Simulation summary

We ran r2SCAN+rVV10 on 1T-PtSe2 (space group P-3m1) (remark: without LO-TO splitting) and found that its maximum zone-center phonon frequency (no LO-TO splitting) is 227 cm⁻¹.
In experiments on unstrained LiOH (P4/nmm), the highest zone-centre phonon is 3678 cm⁻¹ (powder, infrared absorption). We ran PBE+D3(BJ) on anhydrous lithium hydroxide (LiOH) (space group P4/nmm) (+1.5% uniaxial strain along [100], other dimensions held) (remark: without LO-TO splitting) and found that its maximum zone-center phonon frequency (no LO-TO splitting) is 3778 cm⁻¹.
When Zr₅SrBa₄O₁₅ (space group Cmmm) is calculated with DFT (PBE) (remark: without LO-TO splitting), the maximum zone-center phonon frequency (no LO-TO splitting) is 755 cm⁻¹.
We ran MACE-MPA-0 (machine-learned potential) on PdPtSbBi (space group P3m1) (remark: without LO-TO splitting) and found that its maximum zone-center phonon frequency (no LO-TO splitting) is 164 cm⁻¹.
When Cu2InAlO4 (space group P-3m1) is calculated with r2SCAN meta-GGA (remark: without LO-TO splitting), the maximum zone-center phonon frequency (no LO-TO splitting) is 762 cm⁻¹.
We ran DFT-LDA on Al₂PSb (space group R3m) (-1.5% biaxial strain in the (10-10) plane) (remark: without LO-TO splitting) and found that its maximum zone-center phonon frequency (no LO-TO splitting) is 436 cm⁻¹.
When a sheet of tantalum(IV) telluride (TaTe₂) (+4.5% biaxial strain in its plane) is calculated with DFT (PBE) (remark: without LO-TO splitting), the maximum zone-center phonon frequency (no LO-TO splitting) is 180 cm⁻¹.
We ran PET-MAD-S 1.6+D3(BJ) (machine-learned potential) on B4NP3 (space group Pmm2) (remark: without LO-TO splitting) and found that its maximum zone-center phonon frequency (no LO-TO splitting) is 931 cm⁻¹.
In the lab, AgCl (Fm-3m) shows a highest zone-centre phonon of 105 cm⁻¹ (290 K, far-infrared reflection). When rock-salt AgCl (space group Fm-3m) is calculated with rSCAN (remark: without LO-TO splitting), the maximum zone-center phonon frequency (no LO-TO splitting) is 116 cm⁻¹.
We ran PET-OMAD-S (machine-learned potential) on ScGa₂B₃P₆ (space group P3m1) (remark: without LO-TO splitting) and found that its maximum zone-center phonon frequency (no LO-TO splitting) is 719 cm⁻¹.
When HfSiO4 (I41/amd) is measured, the highest zone-centre phonon is 1018 cm⁻¹ (Raman spectroscopy). When zircon-type hafnium(IV) silicate is calculated with DFT (PBEsol) (remark: without LO-TO splitting), the maximum zone-center phonon frequency (no LO-TO splitting) is 1017 cm⁻¹.
When BAl₃Sb₄ (space group Amm2) is calculated with DFT (PBEsol) (remark: without LO-TO splitting), the maximum zone-center phonon frequency (no LO-TO splitting) is 488 cm⁻¹.
We ran DFT (PBE) on AgS (space group F4̄3m) (on the lattice of AgSe) (remark: without LO-TO splitting) and found that its maximum zone-center phonon frequency (no LO-TO splitting) is 128 cm⁻¹.
When Cu₂CaBaSi₂ (space group Pmm2) is calculated with PET-MAD-S 1.6 (machine-learned potential) (remark: without LO-TO splitting), the maximum zone-center phonon frequency (no LO-TO splitting) is 328 cm⁻¹.
We ran PET-OMAD-S (machine-learned potential) on nickel diarsenide (NiAs₂) (space group C2/c) (+1% uniaxial strain along [001]) (remark: without LO-TO splitting) and found that its maximum zone-center phonon frequency (no LO-TO splitting) is 311 cm⁻¹.
When SnZn₂GeO₆ (space group R3) is calculated with DFT (PBE) (remark: without LO-TO splitting), the maximum zone-center phonon frequency (no LO-TO splitting) is 664 cm⁻¹.
We ran DFT (PBEsol) on Hg₄TeSe₂S (space group P4̄2m) (remark: without LO-TO splitting) and found that its maximum zone-center phonon frequency (no LO-TO splitting) is 230 cm⁻¹.
We ran r2SCAN meta-GGA on Zn₂HgSeTe₂ (space group P3m1) (+4.5% biaxial strain in the (10-10) plane) (remark: without LO-TO splitting) and found that its maximum zone-center phonon frequency (no LO-TO splitting) is 191 cm⁻¹.
Experimentally, unstrained Se (trigonal, P3121) has a highest zone-centre phonon of 237 cm⁻¹ (A1 Raman). We ran rVV10 on gray selenium (Se) (-2.25% uniaxial strain along [11-20]) (remark: without LO-TO splitting) and found that its maximum zone-center phonon frequency (no LO-TO splitting) is 193 cm⁻¹.
We ran DFT (PBE) on GeSi7 (space group P-43m) (remark: without LO-TO splitting) and found that its maximum zone-center phonon frequency (no LO-TO splitting) is 491 cm⁻¹.
When Ge₂Si (space group Fm3̄m) is calculated with DFT-LDA (remark: without LO-TO splitting), the maximum zone-center phonon frequency (no LO-TO splitting) is 234 cm⁻¹.
We ran MACE-MPA-0 (machine-learned potential) on NbHfO₄ (space group R3̄m) (remark: without LO-TO splitting) and found that its maximum zone-center phonon frequency (no LO-TO splitting) is 532 cm⁻¹.
When Ga₂In₂SSe₃ (space group P3m1) (+2% biaxial strain in the (0001) plane, other dimensions held) is calculated with PBE+D3(BJ) (remark: without LO-TO splitting), the maximum zone-center phonon frequency (no LO-TO splitting) is 274 cm⁻¹.
When InAlO3 (space group I4/mcm) is calculated with MACE-MPA-0 (machine-learned potential) (remark: without LO-TO splitting), the maximum zone-center phonon frequency (no LO-TO splitting) is 818 cm⁻¹.
When NbTiPb₂O₆ (space group P4/mmm) is calculated with PET-OMat-S (machine-learned potential) (remark: without LO-TO splitting), the maximum zone-center phonon frequency (no LO-TO splitting) is 589 cm⁻¹.
When GeSi₄C₅ (space group R3m) is calculated with DFT (PBE) (remark: without LO-TO splitting), the maximum zone-center phonon frequency (no LO-TO splitting) is 899 cm⁻¹.
We ran rigid-ion Morse (force field) on zinc tin trioxide (ZnSnO₃) (space group C2/m) (remark: without LO-TO splitting) and found that its maximum zone-center phonon frequency (no LO-TO splitting) is 786 cm⁻¹.
As measured, unstrained ZnS (F-43m) has a highest zone-centre phonon of 277.5 cm⁻¹ (16 K, Raman scattering). When 8H-zinc monosulfide (-3% biaxial strain in the (0001) plane) is calculated with DFT (PBEsol) (remark: without LO-TO splitting), the maximum zone-center phonon frequency (no LO-TO splitting) is 357 cm⁻¹.
As measured, Sb (R-3m) has a highest zone-centre phonon of 150.1 cm⁻¹ (rhombohedral beta-antimony, Raman microscopy). When rhombohedral elemental antimony (space group R3̄m) is calculated with DFT-LDA (remark: without LO-TO splitting), the maximum zone-center phonon frequency (no LO-TO splitting) is 146 cm⁻¹.
When SnZnO₂ (space group P4mm) is calculated with rVV10 (remark: without LO-TO splitting), the maximum zone-center phonon frequency (no LO-TO splitting) is 500 cm⁻¹.
We ran PET-OMat-S (machine-learned potential) on WTa₅C₂N₄ (space group Cm) (remark: without LO-TO splitting) and found that its maximum zone-center phonon frequency (no LO-TO splitting) is 750 cm⁻¹.
We ran DFT (PBEsol) on a sheet of HfSTe (+1.2% biaxial strain in its plane) (remark: without LO-TO splitting) and found that its maximum zone-center phonon frequency (no LO-TO splitting) is 285 cm⁻¹.